Computed values

LDA predicts that NbWSi [P-62m, no. 189] (remark: doubtful) has an average DOS within approximately ±0.2 eV of the Fermi level of 0.367 states/eV per atom.
r2SCAN+D3(BJ) predicts that NbWS₄ [Cm, no. 8] (-3% [010] uniaxial strain) has an average DOS within approximately ±0.2 eV of the Fermi level of 0.439 states/eV per atom, an energy relative to the unstrained structure of 12.00 meV per atom and an axial stress under uniaxial loading (tensile positive) of -6.935 GPa.
PW91 predicts that Li₂CuO₂ (lithium cuprate) [C2/c, no. 15] (-1.5% [100] uniaxial strain) has an average DOS within approximately ±0.2 eV of the Fermi level of 0.577 states/eV per atom.
GGA-PBEsol gives B1 titanium carbide (at 8 GPa) an average DOS within approximately ±0.2 eV of the Fermi level of 0.150 states/eV per atom.
LDA predicts that WReSe₄ [P-6m2, no. 187] has an average DOS within approximately ±0.2 eV of the Fermi level of 0.581 states/eV per atom and a maximum local spin moment of 0.000 μB.
r²SCAN gives GePbCSn [R3m, no. 160] an average DOS within approximately ±0.2 eV of the Fermi level of 0.411 states/eV per atom.
revPBE gives Ce2SbO2 [I4/mmm] (on the lattice of Ce2BiO2) an average DOS within approximately ±0.2 eV of the Fermi level of 1.839 states/eV per atom, a spin polarization ratio near the Fermi energy of 92.59 % and a maximum local spin moment of 0.541 μB.
GGA-PBE predicts that SnGe [Imm2, no. 44] (-1% biaxial strain parallel to (010)) (remark: doubtful) has an average DOS within approximately ±0.2 eV of the Fermi level of 0.122 states/eV per atom.
GGA-PBE predicts that Hg₃Zn₃Ga₂ [Amm2, no. 38] (remark: doubtful) has an average DOS within approximately ±0.2 eV of the Fermi level of 0.370 states/eV per atom.
GGA-PBEsol gives monoclinic CuMnO₂ ([001]–[010] shear strain: +1.8%) (remark: not the ground state) an average DOS within approximately ±0.2 eV of the Fermi level of 0.110 states/eV per atom, a spin polarization ratio near the Fermi energy of 37.44 %, a maximum local spin moment of 3.630 μB, an energy relative to the unstrained structure of 0.350 meV per atom and a shear stress of 0.526 GPa. In experiments on CuMnO2 (C2/m), the ordered moment is 3.03 μB (for Mn, roughly, at 4 K, by neutron diffraction, on a powder).
SCAN predicts that Ag₅InSnSb [Pmm2, no. 25] (+3% biaxial strain parallel to (001)) has an average DOS within approximately ±0.2 eV of the Fermi level of 0.254 states/eV per atom.
LAK predicts that ZrTiN₂ [P4/mmm, no. 123] has an average DOS within approximately ±0.2 eV of the Fermi level of 0.395 states/eV per atom and an average vF of 7.648 10⁵ m/s.
PW91 gives SnGeCO [P3m1, no. 156] (remark: doubtful) an average DOS within approximately ±0.2 eV of the Fermi level of 0.069 states/eV per atom.
LDA predicts that Ag₃Cu₃Sn₂ [Pmm2, no. 25] has an average DOS within approximately ±0.2 eV of the Fermi level of 0.260 states/eV per atom, a Hill shear modulus of 30.45 GPa and a Hill Young's modulus EH of 84.14 GPa.
BLYP predicts that IrAl₃ [Pmm2, no. 25] has an average DOS within approximately ±0.2 eV of the Fermi level of 0.303 states/eV per atom and an average vF of 4.771 10⁵ m/s.
r²SCAN predicts that AlB2-type hafnium diboride has an average DOS within approximately ±0.2 eV of the Fermi level of 0.090 states/eV per atom.